Computed values

## Y5Si4 (Cmce)
r2SCAN results
remark: the magnetic order is undecided
net moment: 0.1 μB/atom

## Y4MgCu (F-43m)
r2SCAN results
net moment: 0.1 μB/atom

## LuFe2 (P63/mmc)
r2SCAN results
net moment: 1.3 μB/atom
experiment: LuFe2 (Fd-3m): saturation moment per atom 0.99 μB (4.2 K, saturation magnetization)

## La4Ti3O12 (R-3)
r2SCAN results
net moment: 0.0 μB/atom

## ordered Mn2Ga0.5Al2.5 (C2/m)
r2SCAN results
net moment: 1.1 μB/atom

## Mg3ZrIr4 (P4/mmm)
r2SCAN results
net moment: 0.0 μB/atom

## Cu2HgSnSe3S (Cm)
HSE06 results
net moment: 0.0 μB/atom

## Ca2LaAgF8 (I4/mmm)
r2SCAN results
net moment: 0.0 μB/atom

## AlS (aluminum monosulfide) (R3m)
rev-vdW-DF2 results
net moment: 0.0 μB/atom

## BaSr2Au2 (P21/m)
r2SCAN results
net moment: 0.0 μB/atom

## TiFeAs (Pnma)
r2SCAN results
net moment: 0.0 μB/atom

## Zr2PS (R3m)
r2SCAN results
net moment: 0.0 μB/atom